First-principles data

Compound  Space group  Case  Theory  Remark  Result  experiment
Ag1 Ba1 Sc1 Se3  Cmcm  -  HSE06 hybrid DFT  -  mean atomic volume 25.5 Å3/atom  -
In1 Ir1 Rh1 Ti1  I4̄m2  -  rSCAN  -  enthalpy of formation -0.73 eV atom⁻¹  -
HfSiO4  I41/amd  +2% biaxial strain in the (110) plane  HSE06 hybrid DFT  without LO-TO splitting  highest phonon wavenumber at q = 0 (without LO–TO splitting) 999 cm-1  unstrained HfSiO4 (I41/amd): highest zone-centre phonon 1018 cm⁻¹ (Raman spectroscopy)
Cu1 Ga3 Sb2 Se2  P4̄m2  -  HSE06 hybrid DFT  -  effective mass of electrons 0.04 m_e  -
Ca1 Cl6 In2 Pb1  R3  -  DFT (PBEsol)  -  enthalpy of formation -1.40 eV atom⁻¹  -
Al2 In1 N4 Sc1  P4̄m2  +1.6% isotropic strain within the (001) plane  PBEsol on HSE06 bands + spin-orbit coupling  -  300 K electron mobility averaged over x, y and z 819.2 cm²/Vs; 300 K electron mobility averaged within the strain plane 809.6 cm²/Vs; μ_e at 300 K (⊥ strained plane) 838.4 cm²/Vs; μ_p at 300 K (isotropic average) 35.05 cm²/Vs; in-plane averaged hole mobility μ_h (strained plane, T = 300 K) 39.90 cm²/Vs; hole mobility μ_⊥ at 300 K (perpendicular to the strain plane) 25.37 cm²/Vs  -
Cd4SSeTe2  I-42m  -  DFT (PBEsol)  -  bulk modulus K 48 GPa  -
Hg1 P2  C2/m  -  DFT (PBEsol)  -  density of states within about 0.2 eV of the Fermi energy 0.374 states/eV per atom; mean Fermi velocity ⟨v_F⟩ 7.614 10⁵ m/s  -
Au2 Bi2 O2 S1 Se1  P4mm  -  rVV10  -  mean atomic volume 19.4 Å3/atom  -
ordered AlP₀.₅Sb₀.₅  R3m  at 1 GPa  DFT-LDA  doubtful: the result may owe much to the strain of another method's geometry  computed electronic band gap 0.34 eV  -
δ′-dititanium nitride  I4₁/amd  -3% isotropic strain within the (100) plane  r2SCAN meta-GGA  -  lattice parameter c 8.588 angstrom; density ρ 5.027 g/cc; nearest-neighbor distance averaged over all atoms 2.010 angstrom; distance from nitrogen to the closest atom in its first coordination shell 2.007 angstrom; longest N bond length in the first coordination shell 2.112 angstrom; out-of-plane strain normal to (100) 2.119 %  unstrained Ti2N (P42/mnm): density 4.91 g/cm³ (X-ray density); unstrained Ti2N (δ', I41/amd): a = 4.14, c = 8.805 Å (298 K, nominal composition, outside single-phase range)
Br2 Cl1 Tl3  Immm  -  r2SCAN meta-GGA  without LO-TO splitting  highest phonon wavenumber at q = 0 (without LO–TO splitting) 114 cm-1  -